Formula  Space group  Case  Method  Remark  Net moment [μB per atom]  expt.
MnRhIn2  Fm-3m, No. 225  under 3 GPa  DFT-PBE  -  0.9  -
TmFe2In  Fm-3m, No. 225  -  DFT-PBEsol  -  1.4  -
MnZnTe2  R3m, No. 160  -  DFT (LDA)  not the ground state  1.2  -
M'-GdTaO4  -  -  SCAN  -  1.2  GdTaO4 (C2/c): saturation moment per atom = 1.147 μB (powder, saturating magnetisation at 2 K and 9 T)
Ca2HfRuO6  C2/m, No. 12  cell parameters taken from Sr2HfRuO6  HSEsol  -  0.2  -
Li2FeZrF8  I-4, No. 82  -  PBE+U  -  0.3  -
Co3Sn2S2  R-3m  +1% biaxial strain in the (0001) plane  DFT-PBEsol  -  0.1  unstrained Co3Sn2S2 (R-3m): saturation moment per atom = 0.1412 μB (single crystal, 50 K, saturation magnetisation from M-H loop)
Sr2RhO4  I4/mmm, No. 139  -  DFT-r2SCAN  -  0.2  -
Ag2FeGaF7  Imma  -  PBE+U  -  0.0  -
Cs2ReCl6  Fm-3m, No. 225  -  RPBE  -  0.3  -
Co2PdFe  P21/m  -  DFT-r2SCAN  -  1.7  -
V3Te4  C2/m, No. 12  -  PBE+rVV10L  -  0.3  -
FeNiB  Ima2  +2.4% biaxial strain in the (001) plane  LDA (VWN)  -  0.7  -
Na2LiNi3O6  P-1, No. 2  -4.5% (010) biaxial strain, out-of-plane dimension fixed  DFT-r2SCAN  -  0.2  -
SrBaRu2O6  P4/mmm, No. 123  -1.5% (001) biaxial strain  DFT-PBEsol  -  0.3  -
Ti3Mn3Sn2  P-6m2, No. 187  -0.5% uniaxial strain parallel to [0001]  DFT-PBE  doubtful  0.7  -